DFT results

Task: estimate the PBEsol result for La3FeAl2O9 (P4/mmm, No. 123).
Answer: lattice constant a 3.785 Å, c-axis length 11.41 Å, theoretical density 6.808 g/cm^3, average nearest-neighbor distance 2.046 Å, minimum first-shell coordination distance d_min of Al 1.880 Å and maximum distance from Al to its first-shell neighbors 1.893 Å

Task: estimate the PBE result for BaSrRu2O6 (Imm2).
Answer: density of states N(E) averaged over approximately EF ± 0.2 eV 0.384 states/eV per atom, DOS spin polarization near EF -41.96 % and largest local spin magnetic moment μ_spin 1.331 μ_B

Q: What does PBEsol give for PbNi2O3 (Cmmm, No. 65)?
A: The density of states N(E) averaged over approximately EF ± 0.2 eV is 0.642 states/eV per atom, the DOS spin polarization near EF is -31.71 % and the largest local spin magnetic moment μ_spin is 0.238 μ_B.

Task: estimate the PBE result for Rb2Cs2PI (R-3m, No. 166) (remark: without LO-TO splitting).
Answer: highest-frequency Γ mode without LO–TO splitting 164 1/cm

Q: What does r2SCAN+rVV10 give for ZnO (P4/nmm, No. 129)?
A: The volume is 13.1 Å3/atom.
Experimentally, ZnO (P63mc) has a volume of 11.90 Å³/atom (293 K, diffraction).

Q: What does mBJ give for SrPbZr2O6 (I-42m, No. 121) (+3% isotropic strain within the (001) plane) (remark: doubtful)?
A: The electron band mass is 0.77 m₀.

Task: estimate the PBE result for c-BN (at 4.5 GPa) (remark: without LO-TO splitting).
Answer: highest-frequency Γ mode without LO–TO splitting 1043 1/cm
Experimentally, BN (zinc blende, F-43m) at ambient pressure has a highest zone-centre phonon of 1055 cm⁻¹ (UV Raman).

Task: estimate the PBEsol result for MnZrO3 (R-3).
Answer: formation energy per atom -2.59 eV per atom

Q: What does LAK give for InGaSe3 (Cm, No. 8)?
A: The calculated min. direct gap is 1.359 eV.

Task: estimate the PBE result for SrPb2Zr3O9 (Amm2, No. 38).
Answer: orientationally averaged effective hole mass (harmonic average) 1.786 m₀

Q: What does LAK give for K4AgAuBi2 (C2/m, No. 12) (+1% isotropic strain within the (100) plane)?
A: The electron band mass is 0.22 m₀.

Task: estimate the LDA result for SnSi4C3Ge2 (R3m, No. 160) (remark: doubtful: it includes the strain energy of another functional's geometry).
Answer: formation energy per atom 0.10 eV per atom